Q: What does MACE-MPA-0 (machine-learned potential) give for GaBAsSb (R3m) (under biaxial strain of +0.8% in the (0001) plane)?
A: The average volume per atom is 21.2 Å³ per atom.

Task: estimate the PET-OMat-S (machine-learned potential) result for ZnLa (Pm-3m).
Answer: average volume per atom 26.6 Å³ per atom
In the lab, it shows a volume of 26.37 Å³/atom (diffraction).

Q: What does DFT (LDA) give for Co2HfSi2 (I4/mmm)?
A: The average volume per atom is 12.6 Å³ per atom.

Task: estimate the PBE0@PBE result for zinc blende ZnS (F-43m) (6 GPa).
Answer: calculated smallest direct gap 4.492 eV
Measurements on ZnS (cubic, F-43m) at ambient pressure find a band gap of 3.8 eV (single crystal).